Computed values

As2H2K3RbZn2 in No. 6, uniaxial strain ∥ [001]: -3.6%, transverse dimensions constant
functional: evGW@r2SCAN
calculated band gap: 3.27 eV

In3Sc2Te6Y in No. 12
functional: TASK
calculated band gap: 0.22 eV

BaSrMgAs2 in Cmc21
functional: HSE06 hybrid DFT
calculated band gap: 1.57 eV

ordered Zn0.75Cd0.25S in No. 215
functional: DFT (PBEsol)
calculated band gap: 1.72 eV
experimental value: Zn0.75Cd0.25S (alloy, P63mc): band gap 3.2 eV (film, optical absorption)

Al4As2SeSn in No. 121
functional: HSE06 hybrid DFT
calculated band gap: 1.44 eV

Al2BaSe6Si in No. 1, under biaxial strain of -1.2% in the (010) plane
functional: HSE06 hybrid DFT
calculated band gap: 3.21 eV

Cd2Hg2MgS5 in No. 44
functional: SCAN+rVV10
calculated band gap: 0.86 eV

InN6Sc5 in No. 47
functional: HSE06 hybrid DFT
calculated band gap: 1.49 eV

Ga5N6Sc in No. 115, fixed ScAl5N6 cell
functional: DFT-LDA
calculated band gap: 2.27 eV

AgF6NaTi in No. 149
functional: HSE06 hybrid DFT
calculated band gap: 4.73 eV

ordered Ga0.25Al0.75N in No. 156, ε_[0001] = +1.2%, uniaxial
functional: DD-r2SCANH
calculated band gap: 5.34 eV
experimental value: Ga0.25Al0.75N (alloy, P63mc): band gap 5.2 eV (film, doped, 295 K, photoluminescence)

KScTe2 in No. 160
functional: DFT (PBEsol)
calculated band gap: 0.72 eV

LaLuO6Y2 in No. 6, uniaxial strain ∥ [100]: +1%, transverse dimensions constant
functional: DD-RSH-CAM
calculated band gap: 6.64 eV

AuTa in No. 123, SL with (m, n) = (3, 3)
functional: DFT-LDA
calculated band gap: 0.00 eV

AsCu3Se4 in No. 215, under 1.5 GPa
functional: vdW-DF3-opt2
calculated band gap: 0.00 eV
experimental value: AsCu3Se4 (I-42m) at ambient pressure: band gap 0.88 eV (298 K)

Bi4P2Se3 in No. 164
functional: HSE06+D3
calculated band gap: 0.72 eV

Ca4O3Te in No. 221
functional: DFT-LDA
calculated band gap: 2.24 eV

Ca2NiRhZn in No. 44, under 3 GPa
functional: r2SCAN+rVV10
calculated band gap: 0.00 eV

Cd3MgS3Se in No. 156, under 1 GPa
functional: vdW-DF-cx
calculated band gap: 0.99 eV

Al3IrNi2Y3 in No. 189
functional: DFT (PBEsol)
calculated band gap: 0.00 eV

CuIn2PSe2 in No. 119, under 8 GPa
functional: HSE06 hybrid DFT
calculated band gap: 1.17 eV

wurtzite indium(III) arsenide in No. 186, under biaxial strain of -3% in the (0001) plane
functional: DFT (PBEsol)
calculated band gap: 0.00 eV
experimental value: InAs (wurtzite, P63mc): band gap 0.48 eV (nanostructure, 10 K, polarized photocurrent spectroscopy)

w-aluminum nitride, +2.25% [0001]/[1-100] shear strain
functional: DFT-LDA
calculated band gap: 4.26 eV
experimental value: unstrained AlN (wurtzite, P63mc): band gap 6.2 eV (298 K)

strontium arsenide in No. 164, fixed Ca3As2 cell
functional: HSE06 hybrid DFT
calculated band gap: 1.13 eV